{"compound": "CrTiNbN3", "space_group": "P3m1", "system": "-3% biaxial strain in the (0001) plane", "method": "DFT-PBE", "volume [Å³/atom]": 9.4}
{"compound": "Au1 Sb1 Sn2 Te5", "space_group": "P3m1, No. 156", "method": "DFT-PBE", "formation energy [eV/atom]": -0.13}
{"compound": "Sr2TiBiSe6", "space_group": "P4/mmm", "method": "WC", "calculated band gap [eV]": 0.00}
{"compound": "Si1 Sn1", "space_group": "I-4m2, No. 119", "method": "DFT (LDA)", "density of states within about 0.2 eV of the Fermi level [states/eV per atom]": 0.402, "mean Fermi velocity [10⁵ m/s]": 12.48}
{"compound": "alpha-quartz silicon(IV) oxide", "system": "under uniaxial strain of +2% in the [1-100] direction", "method": "DFT-PBE", "lowest optical phonon at the zone centre (negative if imaginary) [cm⁻¹]": 102.3}
{"compound": "beta-Nb2N", "space_group": "P-31m", "system": "+2.4% biaxial strain in the (0001) plane", "method": "DFT-PBEsol", "lattice constant a [Å]": 5.389, "lattice constant c [Å]": 4.851, "density [g/cm³]": 8.159, "mean distance to the nearest neighbour [Å]": 2.165, "shortest distance from N to its first shell of neighbours [Å]": 2.164, "longest distance from N to its first shell of neighbours [Å]": 2.169, "expt.": "unstrained Nb2N (hexagonal, P63/mmc): density = 8.31 g/cm³ (theoretical density); unstrained Nb2N (β, P-31m): a = 5.267, c = 4.988 Å"}
{"compound": "Ag1 Li2 Sb1", "space_group": "Cmcm, No. 63", "method": "DFT (r2SCAN)", "formation energy [eV/atom]": -0.47}
{"compound": "B6 Mg2 W1", "space_group": "P6/mmm, No. 191", "method": "DFT-PBEsol", "formation energy [eV/atom]": -0.22}
{"compound": "Ba3CoTa2O9 (barium cobalt tantalate)", "space_group": "C2/m, No. 12", "method": "DFT (r2SCAN)", "largest spin moment on one atom [μB]": 2.700}
{"compound": "C3 Nb2 Ta1", "space_group": "Cmmm, No. 65", "method": "MACE-MPA-0 (machine-learned potential)", "remark": "without LO-TO splitting", "highest zone-center phonon frequency [cm-1]": 604}
{"compound": "Ti5RuAlC3", "space_group": "R3m", "system": "+2% uniaxial strain along [0001]", "method": "DFT (r2SCAN)", "calculated band gap [eV]": 0.00}
{"compound": "Ga3 In2 N5", "space_group": "R-3m, No. 166", "method": "DFT-PBE", "bulk modulus [GPa]": 184}
{"compound": "BN", "space_group": "P-6m2", "method": "r²SCAN+rVV10", "mean electron effective mass [m_e]": 0.79}
{"compound": "Ga2AlP3", "space_group": "P3m1", "method": "PBE+D4", "volume [Å³/atom]": 20.1}
{"compound": "As1 In4 N3", "space_group": "Pmm2, No. 25", "method": "DFT-PBE", "calculated band gap [eV]": 0.00}
{"compound": "Mg1 O5 Zn4", "space_group": "P3m1, No. 156", "system": "under uniaxial strain of +2% in the [1-100] direction", "method": "DFT-PBEsol", "hole mass (harmonic mean over directions) [m_e]": 0.670, "energy relative to the unstrained cell [meV/atom]": 1.701, "uniaxial stress, positive in tension [GPa]": 2.499}
{"compound": "EuGe2 (europium digermanide)", "space_group": "P6/mmm, No. 191", "system": "biaxially strained by +1% in the (0001) plane", "method": "DFT (LDA)", "net magnetic moment [μB/atom]": 2.28}
{"compound": "Co1 Fe1 Pt2", "space_group": "P4/mmm, No. 123", "method": "DFT (LDA)", "density of states within about 0.2 eV of the Fermi level [states/eV per atom]": 0.816, "mean Fermi velocity [10⁵ m/s]": 3.757, "spin polarisation near the Fermi level [%]": -44.06, "largest spin moment on one atom [μB]": 2.963}
{"compound": "CrSiTe3 (chromium silicon tritelluride)", "system": "freestanding sheet, biaxial strain ε_∥ = +3%", "method": "RPBE", "electron affinity [eV]": 4.39}
{"compound": "Hf2 S6 Zr1", "system": "freestanding sheet, biaxial strain ε_∥ = +1.5%", "method": "DFT-PBE", "electron affinity [eV]": 5.11}
{"compound": "In1 N5 Sc4", "space_group": "R-3m, No. 166", "system": "biaxially strained by +3% in the (0001) plane", "method": "DFT-PBEsol", "volume [Å³/atom]": 11.9}
{"compound": "Fe1 Ni1 Pd1 Pt1", "space_group": "R3m, No. 160", "system": "+2% biaxial strain parallel to (10-10), zero out-of-plane strain", "method": "DFT-PBEsol", "density of states within about 0.2 eV of the Fermi level [states/eV per atom]": 1.025, "mean Fermi velocity [10⁵ m/s]": 3.399, "spin polarisation near the Fermi level [%]": -52.19, "largest spin moment on one atom [μB]": 2.884, "energy relative to the unstrained cell [meV/atom]": 15.55, "mean in-plane stress, positive in tension [GPa]": 9.136}
{"compound": "Ga2AlPAs2", "space_group": "I-4m2", "system": "-3.6% biaxial strain in the (100) plane", "method": "PBEsol+D3(BJ)", "hole mass (harmonic mean over directions) [m_e]": 0.205, "energy relative to the unstrained cell [meV/atom]": 29.11, "mean in-plane stress, positive in tension [GPa]": -6.101}
{"compound": "Ca1 Se4 Y2", "space_group": "Fd-3m, No. 227", "method": "DFT (r2SCAN)", "volume [Å³/atom]": 30.7}
{"compound": "Co1 O4 P2", "space_group": "P4_2/mbc, No. 135", "method": "PBE+U", "formation energy [eV/atom]": -1.76}
{"compound": "Hf1 O4 Sn1", "space_group": "P-42_1m, No. 113", "system": "under uniaxial strain of +3% in the [110] direction", "method": "DFT (r2SCAN)", "hole mass (harmonic mean over directions) [m_e]": 1.744, "energy relative to the unstrained cell [meV/atom]": 12.14, "uniaxial stress, positive in tension [GPa]": 10.66}
{"compound": "Al1 N3 Sc1 Y1", "space_group": "P3m1, No. 156", "method": "PET-OMat-S+D3(BJ) (machine-learned potential)", "remark": "without LO-TO splitting", "highest zone-center phonon frequency [cm-1]": 668}
{"compound": "cubic BaZrO3", "space_group": "Pm-3m", "method": "MACE-MPA-0+D3(BJ) (machine-learned potential)", "shear modulus (Hill average) [GPa]": 89.17, "Young's modulus (Hill average) [GPa]": 224.8, "elastic constant C11 [GPa]": 301.7, "elastic constant C12 [GPa]": 83.56, "elastic constant C44 [GPa]": 77.91, "Poisson's ratio (Hill average)": 0.260, "expt.": "shear modulus = 97.2 GPa (polycrystal, 96% dense, 298 K), Young's modulus = 243 GPa, Poisson's ratio = 0.237 (polycrystal, 96% dense, 298 K)"}
{"compound": "C2 La3 Sc3 Tl2", "space_group": "P-4m2, No. 115", "system": "biaxially strained by +3% in the (001) plane", "method": "PET-OMat-S (machine-learned potential)", "volume [Å³/atom]": 24.8}
{"compound": "Bi1 Cu1 O2", "space_group": "P4mm, No. 99", "method": "PBE+D3(BJ)", "volume [Å³/atom]": 14.1}
{"compound": "Na2 Nb1 O6 Ta1", "space_group": "R3, No. 146", "system": "biaxially strained by -1.5% in the (0001) plane", "method": "PBE0@PBE", "calculated band gap [eV]": 6.98}
{"compound": "Ag1 Au1 Sb2", "space_group": "Cmmm, No. 65", "method": "DFT-PBE", "volume [Å³/atom]": 23.9}